DFT results

r2SCAN meta-GGA gives a (001) slab of VO2(R) (7.0 Å thick film) a workfunction of 5.06 eV. Experimentally, VO2 (P21/c) has a work function of 4.81 eV. GGA-PBEsol gives Na4ClF3 (space group Pm-3m) a theoretical bandgap energy of 5.50 eV. DFT-LDA gives a trigonal InGaSb2(11-20) slab (space group P3m1) (4.5 Å thick film) an ionization energy of 5.20 eV. GGA-PBE predicts that a wurtzite CdTe(10-10) slab (space group P6_3mc) (4.0 Å thick film) has a theoretical minimum direct band gap of 1.710 eV. In the lab, CdTe (P63mc) shows a band gap of 1.47 eV (film, UV-Vis absorption). GGA-PBE predicts that trigonal LuF3 (space group P-3m1) has a lattice parameter a of 3.873 angstrom. DFT-LDA gives the (100) surface of Sc5AlN6 (space group C2/m) (20.1 Å film) an ionization energy of 3.77 eV. DFT-LDA gives a tetragonal Al2PAs(100) slab (space group P-4m2) (13.9 Å thick film) (remark: doubtful: it includes the strain energy of another functional's geometry) a surface energy γ of 1.00 J/m^2. GGA-PBE gives Sn on the As site (SnAs) in trigonal CaAs2O6 (space group P-31m) (1 out of 6) a theoretical largest eigenvalue gap in the neighborhood of the Fermi level of 3.074 eV and a theoretical HOMO-LUMO energy gap ΔE_HL of 0.000 eV. r2SCAN meta-GGA gives O on the N site (ON) (site 4 of 4) in rhombohedral YSc6N7 (space group R-3m) (O doping level: 4.76%) a DOS within ~0.4 eV of E_F of 0.071 states/eV per atom. GGA-PBEsol predicts that the (001) surface of Si2C3 (space group C2/m) (16.9 Å film) has a surface energy γ of 1.18 J/m^2. r2SCAN+D3(BJ) gives cubic CeSn3 (space group Pm-3m) (remark: doubtful) a Fermi velocity averaged over the Fermi surface of 2.995 10⁵ m/s. HSE06@PBE gives a rhombohedral Zn2SSe(11-20) slab (space group R3m) (5.8 Å thick film) a theoretical bandgap energy of 3.15 eV. vdW-DF-cx predicts that an orthorhombic HfTiO4(100) slab (space group Pmn2_1) (7.8 Å thick film) (remark: doubtful: it includes the strain energy of another functional's geometry) has a surface energy γ of 0.60 J/m^2. GGA-PBEsol gives a rhombohedral LiGaTe2(11-20) slab (space group R3m) (8.7 Å thick film) a CBM depth below vacuum of 4.25 eV. GGA-PBEsol predicts that a tetragonal RuO2(100) slab (space group P4_2/mnm) (6.7 Å thick film) has a surface energy γ of 1.70 J/m^2. DFT-LDA predicts that a freestanding sheet of trigonal PtS2 (space group P-3m1) (2 layers thick) has a cleavage energy of 0.33 J/m^2.